First-principles data

crystal	space group	system	functional	remark	result	measured
Cu<sub>2</sub>MoTi<sub>3</sub>	No. 123	-	DFT-PBEsol	-	lowest optical phonon at the zone centre (negative if imaginary) 98.06 cm⁻¹	-
AuPt	No. 221	-	r2SCAN+SOC	-	density of states within about 0.2 eV of the Fermi level 0.685 states/eV per atom	-
Sc<sub>3</sub>CoN	No. 221	-	WC	-	magnetic moment 0.11 μB/atom	-
Pb<sub>4</sub>SeTe<sub>3</sub>	No. 123	biaxially strained by -1.5% in the (110) plane	DFT-HSE06	-	volume 32.4 Å³/atom	-
Ru<sub>2</sub>SrGeAs	No. 107	-	DFT (LDA)	-	density of states within about 0.4 eV of the Fermi level 0.483 states/eV per atom	-
VTlF<sub>6</sub>	No. 166	-	rVV10	without LO-TO splitting	highest zone-center phonon 622 cm-1	-
ZnBa<sub>2</sub>O<sub>3</sub>	No. 71	-	DFT-PBEsol	-	calculated band gap 1.90 eV	-
C<sub>2</sub>GeSi<sub>7</sub>	No. 160	-	DFT-PBEsol	-	density of states within about 0.2 eV of the Fermi level 0.166 states/eV per atom	-
B2 RhAl	Pm-3m	-	DFT (LDA)	-	formation energy -1.12 eV/atom	formation enthalpy = -212.7 kJ/mol (powder, direct synthesis calorimetry)
Ba<sub>2</sub>NH	No. 164	-	DFT-r2SCAN	-	lattice constant a 3.913 Å; lattice constant c 6.933 Å; density 5.232 g/cm³; mean distance to the nearest neighbour 2.790 Å	-
AcSr<sub>2</sub>NaSe<sub>4</sub>	No. 10	-	MS-B86bl	-	hole mass (harmonic mean over directions) 0.771 m_e	-
Mo<sub>3</sub>C	No. 71	-	DFT-PBEsol	-	density of states within about 0.2 eV of the Fermi level 0.715 states/eV per atom; mean Fermi velocity 4.395 10⁵ m/s; Drude plasma energy (mean over directions) 5.867 eV; resistivity times mean free path, ρλ (mean over directions) 7.469 10⁻¹⁶ Ω m²	-